Calculations on the initial uptake of HfCl4 after the inhibitor aniline (100 Pa; a full layer wherever it stays) on bare NiSi(010), in the setting Pnma, whose b is the shortest axis versus amorphous SiO2 with 4.1 OH per nm² (gas-phase precursor at a pressure of 10 Pa) with transition-state theory on r²SCAN+rVV10 (no better than guessing on published processes) (remark: this method missed its lab check on sticking probabilities; first steps on ideal surfaces, not a film's selectivity; one patch of a glass that a learned potential made; the slab has a lower form; this approach missed its lab check on selectivity; uptake on NiSi(010) is rough) yield a log10 of the uptake rate on NiSi(010) over that on SiO2 (250 °C) of -14.2 and a log10 of the uptake rate on NiSi(010) over that on SiO2 (350 °C) of -12.6.
With harmonic transition-state theory on optB88-vdW//rev-vdW-DF2, we obtain for the reaction Ti(NH2)F3* → Ti(HF)(NH)F2* on N/Ti-terminated TiN(100) (remark: the same calculation in rev-vdW-DF2 missed its lab check on barriers) a log10 of the forward rate constant in s⁻¹ (200 °C) of -15.0, a log10 of the forward rate constant in s⁻¹ (300 °C) of -9.7, a log10 of the forward rate constant in s⁻¹ (400 °C) of -6.1 and a log10 of the backward rate constant in s⁻¹ (300 °C) of 10.7.
With DD-r²SCAN, we obtain for F on the O site next to H at an interstitial site (F_O–H_i) in ZrSiO4 in I41/amd (minimum-energy configuration at every charge state) (remark: the pair may not be bound; not checked against measurements) a relaxation volume (charge +2, Fermi level at the valence band top) of 4.1 Å³, a relaxation volume (charge +2, Fermi level at the conduction band bottom) of 12.7 Å³, a slope of the formation energy with tensile biaxial strain in the (001) plane (charge +2, Fermi level at the valence band top) of -79 meV/%, a slope of the formation energy with tensile strain under uniaxial stress along [100] (charge +2, Fermi level at the valence band top, minimum over orientations) of -116 meV/% and a slope of the formation energy with tensile strain under uniaxial stress along [100] (charge +2, Fermi level at the valence band top, maximum over orientations) of 41 meV/%.
With PBE0-D3(BJ), we obtain for the gas-phase reaction Ga(OEt)3 → Ga(OEt)2 + OEt (remark: not checked against measurements) a bond dissociation enthalpy at 298 K of 342.5 kJ/mol and a reaction entropy at 298 K and 1 bar of 203 J/(mol K).
With HSE06 on r²SCAN geometries, we obtain for an O atom (bonded to 2 In and 2 Zn; 2.94 Å from the defect) at an O vacancy holding one H (charge +1; as H on metal; the missing O was bonded to 3 In and 1 Zn; nearest metals Zn at 1.8 Å, In at 2.1 Å, In at 2.5 Å, In at 2.6 Å and Zn at 3.6 Å) in non-crystalline In–Ga–Zn oxide with [In]:[Ga]:[Zn] = 3:1:2 (remark: such values missed their lab check; a learned potential made the glass) a quadrupole coupling C_Q of ¹⁷O of -2.84 MHz.
With r2SCAN, we obtain for a Ga atom (bonded to 4 O; 3.73 Å from the defect) at an O vacancy (charge +2; the missing O was bonded to 4 In; nearest metals In at 2.1 Å, In at 2.2 Å, In at 2.5 Å, In at 2.7 Å and Ga at 3.7 Å) in amorphous In-Ga mixed oxide with a molar In-to-Ga ratio of 1:1 (remark: such values missed their lab check; a learned potential made the glass) a quadrupole coupling C_Q of ⁷¹Ga of -6.9 MHz and a field-gradient asymmetry η of 0.13.
Calculations on an In atom (bonded to 5 O; 2.60 Å from the defect) at interstitial H (charge +1; as a hydroxyl; nearest metals In at 2.6 Å, In at 2.6 Å, In at 2.7 Å, In at 3.2 Å and In at 3.5 Å) in amorphous In-Ga-Zn oxide (In:Ga:Zn = 4:1:1) with r2SCAN (remark: not checked against measurements; a learned potential made the glass; the structure isn't a minimum in HSE06; without the cell's charged background, about 0.2 eV higher per unit of positive charge; with the core hole its sign may differ) yield an initial-state In 1s binding-energy shift (relative to its element's mean in the defect-free film) of -0.23 eV and an initial-state In 1s binding-energy shift (relative to the same atom without the defect) of 0.19 eV.
In experiments on Cu3Ge (Pmmn), a = 4.2 Å (on the paper's own axes). Calculations on orthorhombic Cu3Ge (with lattice parameters ordered a < b) with RPBE yield a lattice constant a of 4.2787 Å, a lattice constant b of 5.3639 Å and a lattice constant c of 4.6488 Å.
With ωB97M-V/SMD//B3LYP-D4, we obtain for the first saddle point along the Ti–O bond-breaking path for Ti(OH)3-OTi(OH)3 (TiO2 cluster model) + Cl⁻ in water (3 further explicit waters, etchant at 1 mol/L, a path on which the metal first binds the new group; at this point: Ti-Cl forms) a Ti-O Wiberg bond order (bond to the leaving group) of 0.62, an intrinsic atomic orbital charge on the central Ti of 1.50 e, an intrinsic atomic orbital charge on the leaving O of -0.79 e and a Ti-Cl Wiberg bond order (forming bond) of 0.12.
Calculations on (CO)_N in free-standing monolayer h-BN with r²SCAN+rVV10 yield a most stable charge with Fermi level in mid gap of 0.00 e.
With r²SCAN ΔSCF on r²SCAN+rVV10 geometries, we obtain for an N atom (bonded to 2 C and Hf; one of 3 alike) of intact adsorbed Hf(NEtMe)4 on amorphous SiO2 with a surface OH density of 4.1 nm⁻² (coverage 0.69 × 10¹⁴ cm⁻²) (remark: its lab check passed, but had no case like this; one small patch, and a learned potential made the glass; the surface is metastable, as it has a lower form; at best metastable, as a reacted form is lower) a core-level N 1s binding energy (from the vacuum level of the adsorbate-free surface, calibrated to one measured line) of 403.01 eV.
Calculations on O at an interstitial site in amorphous In-Ga-Zn oxide (In:Ga:Zn = 1:3:2 at. ratio) (site where the defect of charge 0 relaxes into a peroxide species, one O with Ga and Zn neighbors at 1.87 and 2.07 Å, its partner with In neighbors at 2.19 and 2.25 Å) with HISS (remark: a learned potential made the glass; not checked against measurements, and a related check on crystals missed; a single hole may be bound too weakly; one site in one model) yield an effective correlation energy U of -1.50 eV.
Calculations on a Si dangling bond bonded to two C atoms and one N atom near the interface between nitrided SiO2 and 4H-SiC(11-20) (0.6 Å into the 4H-SiC from interface 2, total charge +1, reaction: Si-H → bare Si + H in a nearby bond) with r²SCAN + harmonic transition-state theory (remark: one path at one site in one model; an end point may not be fully relaxed; only H's modes are counted; no tunnelling; the same calculation in HSE06 missed its lab check) yield a kinetic isotope effect on the reverse rate, hydrogen over deuterium (at 125 °C) of 2.6 and a kinetic isotope effect on the reverse rate, hydrogen over deuterium (at 400 °C) of 1.9.
With harmonic transition-state theory on rev-vdW-DF2, we obtain for H loss from cyclo[C(CH2)CHCHCHCH]* to the surface, giving cyclo[C(CH)CHCHCHCH]* + H*, on Rh(211) (remark: this method missed its lab check on barriers) a log10 of the forward rate constant in s⁻¹ (200 °C) of 5.9, a log10 of the forward rate constant in s⁻¹ (300 °C) of 7.1, a log10 of the forward rate constant in s⁻¹ (400 °C) of 7.9, a log10 of the backward rate constant in s⁻¹ (300 °C, per site at unit coverages) of 8.5 and a log10 of the reaction probability per collision from the gas (300 °C) of 0.0.
Calculations on the complex formation step C3H4N2 + [Co(H2O)6]³⁺ ⇌ [Co(C3H4N2)(H2O)5]³⁺ + H2O in aqueous medium (ligand, in any protonation state: imidazole) with PBE0-D3(BJ)/SMD//B3LYP-D4 with 12 explicit outer waters (remark: the same calculation in ωB97M-V/SMD missed its lab check; the method's mean absolute error on like measurements is 2.2 log units; a ligand is largely a radical, so the oxidation state is only formal; a species may have a lower form) yield a log10 of the binding constant at 25 °C of 2.3.
Calculations on a random distribution of C on the N sublattice of HfN in Fm-3m (6% of N sites, equivalent to 2.9 per 100 total lattice sites) with r²SCAN on PBEsol geometries yield a rough share of the projected density of states at the Fermi level (on Hf) of 82 %, a rough share of the projected density of states at the Fermi level (on N) of 17 % and a rough share of the projected density of states at the Fermi level (on C) of 1 %.